DFT results

* Zn3SeTe2 (space group No. 119), Imm2 order: AM05 (remark: doubtful: it includes the strain energy of another functional's geometry) ΔE vs. I-4m2 order -0.001 meV atom⁻¹
* Zn2CdMgO4 (space group No. 156), +1.5% biaxial strain in the (11-20) plane: DFT (PBE) E_strain 2.723 meV atom⁻¹, mean in-plane stress (negative in compression) 2.576 GPa
* SnZnCu2S4 (space group No. 31): r2SCAN meta-GGA formation energy per atom -0.6 eV atom⁻¹ [experiment: SnZnCu2S4 (I-4): formation enthalpy = -468 kJ/mol (at 298 K, by reaction calorimetry from simple sulphides)]
* TiZrHfN3 (space group No. 44): AM05 D(E) averaged from about 0.2 eV below to about 0.2 eV above EF 0.375 states/eV per atom
* SnPb5S4Se2 (space group No. 1): AM05 (remark: doubtful: it includes the strain energy of another functional's geometry) formation energy per atom -0.5 eV atom⁻¹
* AuZn3 (space group Pm-3m): r2SCAN meta-GGA (remark: without LO-TO splitting) maximum zone-center phonon frequency (no LO-TO splitting) 178 cm^-1
* SnGeSi2O8 (space group No. 47): DFT (PBEsol) formation energy per atom -2.1 eV atom⁻¹
* SnSiO4 (space group No. 216): rigid-ion Morse (force field) atomic volume 23 Å³/atom
* ZnMg3O4 (space group No. 156), -3% biaxial strain in the (11-20) plane: PBE+D4 computed electronic band gap 2.2 eV
* GaAl2BAs4 (space group No. 111), +2.4% biaxial strain in the (001) plane, other dimensions held: DFT (PBEsol) average nearest-neighbor distance ⟨dNN⟩ 2.296 Å, shortest bond length from B to its first coordination sphere 2.186 Å, maximum first-shell B–neighbour separation r_max 2.186 Å
* BiMg2 (space group No. 191): DFT (PBE) atomic volume 26 Å³/atom
* ScGaAlN3 (space group Imm2): r²SCAN+rVV10 computed lowest direct bandgap 2.546 eV
* Ti2HfN3 (space group No. 164), -1.6% biaxial strain in the (11-20) plane: DFT (PBEsol) atomic volume 10 Å³/atom
* ZnHg3Te4 (space group No. 115): PET-OMAD-S (machine-learned potential) shear modulus (VRH average) 14.25 GPa, Young's modulus (Voigt–Reuss–Hill average) 38.43 GPa, C11 65.33 GPa, C12 24.83 GPa, C13 36.47 GPa, C33 55.51 GPa
* Nb2YLaO8 (space group No. 5): r2SCAN meta-GGA (remark: doubtful: it includes the strain energy of another functional's geometry) formation energy per atom -3.4 eV atom⁻¹
* ThSi2 (space group No. 139): r2SCAN meta-GGA (remark: doubtful) D(E) averaged from about 0.2 eV below to about 0.2 eV above EF 0.608 states/eV per atom
* Sn2P (space group No. 141): DFT (PBEsol) D(E) averaged from about 0.2 eV below to about 0.2 eV above EF 0.378 states/eV per atom
* NiIrHf2 (space group No. 123): MACE-MPA-0 (machine-learned potential) lowest zone-center optical phonon frequency (negative if imaginary) 46.12 cm^-1
* In3RbC5 (space group No. 38): DFT-LDA (remark: doubtful: it includes the strain energy of another functional's geometry) formation energy per atom 0.9 eV atom⁻¹
* ZnMgO2 (space group No. 115), +1.2% biaxial strain in the (100) plane: PET-MAD-S 1.6+D3(BJ) (machine-learned potential) E_strain 2.370 meV atom⁻¹, mean in-plane stress (negative in compression) 2.754 GPa
* W3S5Se (space group No. 8): r²SCAN+D3(BJ)-ATM atomic volume 19 Å³/atom
* HfSe2, two-dimensional crystal, on the lattice of HfS2: DFT (PBE) average nearest-neighbor distance ⟨dNN⟩ 2.659 Å, thickness excluding van der Waals radii 3.253 Å, average of the 3 shortest interatomic distances from the Se site 2.659 Å
* rutile TiO2, -2% biaxial strain in the (001) plane: GFN1-xTB (tight binding) directionally averaged hole effective mass (harmonic mean) 0.797 m₀, E_strain 6.035 meV atom⁻¹, mean in-plane stress (negative in compression) -5.443 GPa [experiment: unstrained TiO2 (anatase, I41/amd): hole mass = 0.8 m_e]
* CoRu (space group No. 166): DFT (PBEsol) (remark: not the ground state) atomic volume 12 Å³/atom